Computed values

r²SCAN run on Ba4P2S (space group Fd-3m) finished: lattice parameter along the a axis = 13.34 Å, crystallographic density D_x = 3.601 g/cm³, average nearest-neighbor distance = 3.153 Å
r²SCAN run on PbSnZnSe3 (space group I4mm), at a pressure of 2 GPa (remark: doubtful: the average over energy may be far from the value at the Fermi level itself, and can even change the other way) finished: DOS near E_F (about ±0.2 eV) = 0.095 states/eV per atom
HSE06 run on Ag9Al5Cd (space group R3) finished: DOS near E_F (about ±0.4 eV) = 0.258 states/eV per atom
r²SCAN run on Na2LiCa6N3Se3 (space group C2/m), ε_biax = +3% in the (100) plane finished: strain-induced change in total energy = 14.09 meV per atom, average of the two in-plane principal stresses (tension taken as positive) = 3.699 GPa
PBEsol run on Cs5AgAs2 (space group R-3m) finished: crystallographic density D_x = 4.936 g/cm³, average nearest-neighbor distance = 3.245 Å, lattice parameter along the a axis = 6.158 Å, unit-cell parameter c = 28.35 Å, average distance from the Cs site to its first coordination shell = 3.911 Å
AM05 run on lanthanum yttrium oxide (space group R-3), at a pressure of 3 GPa finished: volume per atom = 15 Å³/atom
rSCAN run on zincblende SiGe (space group F-43m), -1% [001] uniaxial strain finished: m_e* = 0.27 mₑ
LDA run on CaFeSn2 (space group Cmcm) finished: calculated energy band gap = 0.0 eV
r²SCAN run on ScTiTaO6 (space group P-31c) (remark: doubtful) finished: m_e* = 1.91 mₑ
LAK run on MoRh3Co2 (space group P-6m2) finished: DOS near E_F (about ±0.2 eV) = 0.700 states/eV per atom, electron spin polarization in an energy window around E_F = -28.00 %, largest local magnetic moment (spin contribution) = 2.117 Bohr magnetons
MACE-MPA-0 (machine-learned potential) run on CsBi2 (space group Fd-3m), using the RbBi2 cell parameters finished: bulk modulus K = 36 GPa
mBEEF run on CoNiB2 (space group Pmc21) finished: DOS near E_F (about ±0.2 eV) = 0.561 states/eV per atom
N12 run on Sc6Bi2SbS3 (space group C2/m), using the Sc6Bi2SbSe3 cell parameters finished: calculated energy band gap = 0.0 eV
r2SCAN-L run on Cu7Cd (space group Fm-3m) finished: DOS near E_F (about ±0.2 eV) = 0.315 states/eV per atom
PBEsol run on RbLiGeF6 (space group P312) finished: E_f = -2.8 eV atom⁻¹
PBEsol run on Ru3Co2Ga5 (space group R-3m) finished: E_f = -0.3 eV atom⁻¹
SevenNet-0+D3(BJ) (machine-learned potential) run on Ba5P4 (space group Cmce) finished: volume per atom = 32 Å³/atom [expt.: Ba5P4 (Pnma): volume = 32.10 Å³/atom (diffraction)]
MS-PBEl run on K2TiN2 (space group P-3m1), -2.4% biaxial strain in the (0001) plane finished: calculated energy band gap = 0.0 eV
WC run on FeB-type titanium monosilicide (space group Pnma), [001]–[010] shear strain: +4.5% finished: DOS near E_F (about ±0.2 eV) = 0.318 states/eV per atom
HSE12 run on Co8BC3 (space group C2/m), in the ferromagnetic phase finished: calculated energy band gap = 0.0 eV
PET-OMAD-S (machine-learned potential) run on SrCuGe3 (space group I4mm), using the SrPdGe3 cell parameters finished: second-order elastic constant C44 = 29.18 GPa, Hill-averaged Poisson ratio = 0.322, aggregate compressional wave velocity V_P = 3.777 km s⁻¹, polycrystalline transverse sound velocity = 1.934 km s⁻¹, θ_D from the mean sound velocity = 236.9 K
mBEEF run on MoCo2Al3 (space group P4/mmm) finished: DOS near E_F (about ±0.2 eV) = 0.557 states/eV per atom
SevenNet-l3i5 (machine-learned potential) run on Rb3ClBr2 (space group P-3m1) finished: second-order elastic constant C44 = 7.96 GPa, Hill-averaged Poisson ratio = 0.307, aggregate compressional wave velocity V_P = 2.239 km s⁻¹, polycrystalline transverse sound velocity = 1.181 km s⁻¹, θ_D from the mean sound velocity = 113.8 K
HSE06 run on Sr2In (space group P-62m) finished: volume per atom = 41 Å³/atom